DFT results

Q: What does HISS give for Ge1 Si1 [Cm, #8]?
A: The calculated lowest direct bandgap is 1.831 eV.

Task: estimate the HSE06 hybrid DFT result for TiCu4Al3 [I4/mmm] (remark: doubtful: it relaxed to a cell whose proportions differ from the given one's by over 8%).
Answer: formation energy -0.2 eV per atom

Q: What does GGA-PBEsol give for Sn7Ge4Si [P3m1]?
A: The DOS within ~0.4 eV of E_F is 0.135 states/eV per atom, the G_H is 26.83 GPa, the Hill-averaged Young's modulus is 68.30 GPa, the elastic tensor component C11 is 87.58 GPa, the elastic tensor component C12 is 31.92 GPa and the elastic tensor component C13 is 28.67 GPa.

Q: What does DFT-LDA give for carbon dioxide [C2/c, #15] (remark: without LO-TO splitting)?
A: The top zone-centre optical mode is 2384 cm⁻¹.
Measurements on CO2 (alpha-CO2 (cubic), Pa-3) find a highest zone-centre phonon of 2344 cm⁻¹ (film, 65 K, infrared transmission spectroscopy).

Q: What does r2SCAN meta-GGA give for Au4 Cd2 La5 Y1 [I4mm, #107] (remark: without LO-TO splitting)?
A: The top zone-centre optical mode is 131 cm⁻¹.

Q: What does HSE06+D3(BJ) give for Nb6 Se4 Ta1 V1 [I4mm, #107]?
A: The formation energy is -0.6 eV per atom.

Task: estimate the DFT-LDA result for Ba2 H2 Te1 [P-3m1, #164] (under an applied pressure of 8 GPa).
Answer: average volume per atom 24 Å3/atom

Task: estimate the PET-OMat-S (machine-learned potential) result for Be2CuInTe4 [I-42m].
Answer: frequency of the lowest Γ-point optical mode (negative values denote imaginary frequencies) 73.28 cm⁻¹

Q: What does r2SCAN meta-GGA give for Hf1 N4 Ta2 V1 [P4mm, #99] (constrained to the Ta2NbVN4 lattice)?
A: The calculated E_g is 0.0 eV.

Q: What does r2SCAN meta-GGA give for PbSi3 [P3m1]?
A: The calculated density is 4.952 g/cm^3, the average nearest-neighbor distance ⟨d_NN⟩ is 2.438 Å, the a is 4.072 Å, the unit cell dimension c is 6.807 Å and the average of the 4 shortest interatomic distances from the Pb site is 2.607 Å.

Q: What does DFT-LDA give for TaV3Ge2C2 [P3m1]?
A: The DOS within ~0.2 eV of E_F is 0.545 states/eV per atom.

Q: What does GGA-PBEsol give for HfIn5Pt4 [C2/m]?
A: The polycrystalline P-wave velocity is 3.900 km s⁻¹, the transverse elastic wave velocity in the polycrystal is 1.907 km s⁻¹ and the elastic Debye temperature θ_D is 235.3 K.

Task: estimate the HSE12s result for Al2 Ti3 Zn1 [Cmmm, #65].
Answer: DOS within ~0.2 eV of E_F 0.631 states/eV per atom

Q: What does GGA-PBEsol give for As6 Cu1 Pd1 Zr4 [I-42m, #121]?
A: The DOS within ~0.4 eV of E_F is 0.428 states/eV per atom, the G_H is 48.67 GPa, the Hill-averaged Young's modulus is 129.6 GPa, the highest phonon frequency at q = 0 for the cell used in the calculation is 246.2 cm⁻¹, the Hill-averaged Poisson ratio is 0.332 and the polycrystalline P-wave velocity is 5.069 km s⁻¹.

Task: estimate the r2SCAN meta-GGA result for Al1 Te2 Y1 [Pm, #6] (remark: without LO-TO splitting).
Answer: top zone-centre optical mode 298 cm⁻¹

Q: What does r2SCAN meta-GGA give for chalcopyrite lithium gallium diselenide?
A: The static ε_r is 8.

Q: What does HSE06+BSE give for LaYLuAlO6 [R3] (remark: doubtful)?
A: The lowest direct exciton binding energy is 0.602 eV, the E_opt (first bright exciton) is 5.571 eV and the BSE refractive index at 589 nm is 2.104.

Task: estimate the HSE06 hybrid DFT result for As1 Ga1 In1 Sb1 [P4mm, #99] ((001) biaxial strain, ε = +0.75%).
Answer: average volume per atom 26 Å3/atom

Q: What does GGA-PBEsol give for RbIBr2 [R-3m]?
A: The average volume per atom is 53 Å3/atom.

Q: What does r2SCAN+D3(BJ)-ATM+SOC give for Bi4 Cd1 Sr4 Zn1 [Cm, #8]?
A: The average volume per atom is 34 Å3/atom.

Task: estimate the optB86b-vdW result for Ge1 Mn1 Pd1 Si1 Sr1 [C2, #5].
Answer: magnetic moment per atom 0.6 μB/atom

Task: estimate the vdW-DF3-opt1 result for Au2 B2 C1 La1 [I4/mmm, #139].
Answer: formation energy -0.3 eV per atom

Task: estimate the HSE06 hybrid DFT result for Au4 Mg3 Y1 [P4/mmm, #123].
Answer: calculated E_g 0.0 eV

Q: What does WC give for nickel disilicide [Pnnm, #58]?
A: The DOS within ~0.2 eV of E_F is 0.296 states/eV per atom.

Q: What does OFR2 give for TiAgGa2 [P4/mmm] (on the lattice of ZrAgGa2)?
A: The DOS within ~0.2 eV of E_F is 0.481 states/eV per atom and the mean Fermi velocity ⟨v_F⟩ is 4.658 10⁵ m/s.

Task: estimate the HSE06 hybrid DFT result for Ag4 Ca1 S4 Sr1 [C2/m, #12].
Answer: average volume per atom 22 Å3/atom

Task: estimate the HISS+SOC result for Ga1 Zn2 Zr1 [Fm-3m, #225].
Answer: calculated E_g 0.0 eV

Task: estimate the HSE06 hybrid DFT result for Ru2CoAl4 [R-3m] (-2% uniaxial strain along [11-20]).
Answer: average volume per atom 14 Å3/atom

Task: estimate the PET-OMAD-S (machine-learned potential) result for Ca1 Sn2 Y1 [Amm2, #38].
Answer: B_0 53 GPa

Task: estimate the DFT-LDA result for MgAl2Se3S [Cm].
Answer: CBM effective mass 0.27 mₑ

Q: What does HISS give for Cl2 Mn1 Zn1 [C2/m, #12] (constrained to the MnHgCl2 lattice)?
A: The largest local spin magnetic moment μ_spin is 4.650 μB.

Q: What does DFT-LDA give for CuSnSeS2 [C2/m] (remark: doubtful: it includes the strain energy of another functional's geometry)?
A: The formation energy is -0.2 eV per atom.